At the GGA-PBEsol level, GaAl₂P₃ (No. 156) (+3% uniaxial strain along [0001]) shows a volume of 20.7 Å³ per atom. According to GGA-PBEsol, LiSeAsS (No. 6) has a volume of 19.7 Å³ per atom. At the SG4 level, SrAl (No. 63) shows a volume of 32.7 Å³ per atom. At the GGA-PBEsol level, Nb₄V₂Mo₃ (No. 164) shows a volume of 15.7 Å³ per atom. According to MS1, Li₂CdSiS₃Te (No. 8) has a volume of 22.8 Å³ per atom. At the PET-OMAD-S (machine-learned potential) level, WC-type TaAs shows a volume of 17.1 Å³ per atom. At the PET-OMat-S (machine-learned potential) level, TiPdGe (F-43m) shows a volume of 17.6 Å³ per atom. In experiments on TiPdGe (P-62m), the volume is 15.52 Å³/atom (293 K, diffraction). According to GGA-PBEsol, BeCd₂Te₃ (No. 9) has a volume of 29.4 Å³ per atom.